DFT results

Lu₁₁Sn₁₀ (I4/mmm) by r2SCAN meta-GGA => bulk modulus B 72 GPa
CrB (Cmcm) by r2SCAN meta-GGA => bulk modulus B 284 GPa [experiment: bulk modulus 269 GPa (powder, X-ray diffraction under hydrostatic compression)]
Sc2In2S (R-3m) by r2SCAN meta-GGA => bulk modulus B 68 GPa
CsPdBi (P2₁/m) by r2SCAN+rVV10 => bulk modulus B 20 GPa
fcc Pt by DFT (PBEsol) => bulk modulus B 288 GPa [experiment: bulk modulus 278.3 GPa (298 K, isothermal)]
La4Zn3Bi8 (I-42m) by r2SCAN meta-GGA => bulk modulus B 52 GPa
Sn3Se4 (Pbam) by r2SCAN meta-GGA => bulk modulus B 14 GPa
ordered Ba₀.₅Sr₀.₅Hf₀.₅Zr₀.₅O₃ (F4̄3m) by r2SCAN meta-GGA => bulk modulus B 161 GPa
ZrCu₄Ag (F4̄3m) by r2SCAN meta-GGA => bulk modulus B 152 GPa
HgTi(AsO₄)₂ (C2/m) by r2SCAN meta-GGA => bulk modulus B 49 GPa
Sc₃SnB (Pm3̄m) by DFT (PBEsol) => bulk modulus B 89 GPa
Li₃YS₃ (R3̄) by r2SCAN meta-GGA => bulk modulus B 49 GPa
Rb₂CuTaTe₄ (Fddd) by r2SCAN+rVV10 => bulk modulus B 18 GPa
Sc₆FeSb₂ (P6̄2m) by r2SCAN meta-GGA => bulk modulus B 75 GPa
langasite-type Ca₃Ga₂Ge₄O₁₄ by r2SCAN meta-GGA => bulk modulus B 121 GPa
Sc2Fe2Si2C (C2/m) by r2SCAN meta-GGA => bulk modulus B 152 GPa
TiMo₄ (R3̄m) by r2SCAN meta-GGA => bulk modulus B 238 GPa
Ti3AsN2 (P63/mmc) by r2SCAN meta-GGA => bulk modulus B 214 GPa
Sc₄OsCl₄ (C2/c) by r2SCAN meta-GGA => bulk modulus B 54 GPa
Tm₂RuSn₂ (C2/m) by r2SCAN+rVV10 => bulk modulus B 94 GPa
NiIrSi (Pnma) by DFT-LDA => bulk modulus B 275 GPa
In3O4 (Fd-3m) by r2SCAN meta-GGA => bulk modulus B 142 GPa
Sc₄SbS₃ (P6₃/mmc) by r2SCAN meta-GGA => bulk modulus B 95 GPa
CuAuSe₃ (C2/c) by r2SCAN meta-GGA => bulk modulus B 18 GPa
Y₂PdSb₂ (R3m) by r2SCAN meta-GGA => bulk modulus B 78 GPa
CaZnTeS (R3m) by r2SCAN meta-GGA => bulk modulus B 43 GPa
MoSi2-type FeAl₂ (I4/mmm) by r2SCAN meta-GGA => bulk modulus B 126 GPa
AlGeO₃ (P3̄1m) by r2SCAN meta-GGA => bulk modulus B 137 GPa
Sc₂OI₃ (C2/m) by r2SCAN+rVV10 => bulk modulus B 21 GPa
Ti₂NbBi (P4₂/mmc) by r2SCAN meta-GGA => bulk modulus B 127 GPa
YZrN₂ (R3̄m) by r2SCAN meta-GGA => bulk modulus B 216 GPa
TaWMo (Fmm2) by r2SCAN meta-GGA => bulk modulus B 264 GPa